1. InZr4Cu (P4/mmm): PET-OMat-S (machine-learned potential) max. Γ phonon freq. (computed cell) 193.1 cm^-1
2. MoW2B6 (R-3m): RPA@r2SCAN (remark: doubtful: the cell and its end members may not have kept one structure) alloy formation enthalpy from the P6/mmm parent compounds MoB2 and WB2 -2.630 meV atom⁻¹
3. Al2CO (R-3m), +2.25% biaxial strain in the (10-10) plane: TASK calculated band-gap energy 1.9 eV
4. LuAu2AgGa2 (P-3m1): DFT-HSE06 density of states N(E) averaged over approximately EF ± 0.2 eV 0.340 states/eV per atom
5. InAl2PAs2 (Imm2), under 4 GPa pressure: DFT-PBEsol volume per atom 22 Å³ per atom
6. La2Ge2Se (R-3m), [0001]–[11-20] shear strain: +0.75%: DFT-PBEsol density of states N(E) averaged over approximately EF ± 0.2 eV 0.365 states/eV per atom, strain energy Es 0.224 meV atom⁻¹, shear stress component 0.382 GPa
7. Heusler NbCo2Al (Fm-3m), +1.6% biaxial strain parallel to (001), zero out-of-plane strain: DFT-HSE06 density of states N(E) averaged over approximately EF ± 0.2 eV 0.303 states/eV per atom, spin polarisation in the vicinity of the Fermi level -26.68 %, largest local spin magnetic moment μ_spin 1.520 Bohr magnetons, strain energy Es 7.415 meV atom⁻¹, direction-averaged in-plane stress σip (positive for tension) 5.166 GPa; vs observed: unstrained NbCo2Al (Fm-3m): ordered moment 0.67 μB (for Co)
8. spinel MgTi2O4, +2% (110) biaxial strain: r2SCAN+rVV10 density of states N(E) averaged over approximately EF ± 0.4 eV 0.609 states/eV per atom
9. Mg5HgO6 (P4/mmm): DFT-r2SCAN volume per atom 11 Å³ per atom
10. Sc2RhZn (P4/mmm): r2SCAN-L heat of formation -0.7 eV atom⁻¹
11. H4SnNI3 (R3): DFT-PBEsol (remark: without LO-TO splitting) ω_max(Γ) 3251 cm^-1
12. ordered Sn0.125Si0.875C (P-4m2): DFT-PBEsol electron effective mass m* 0.35 m0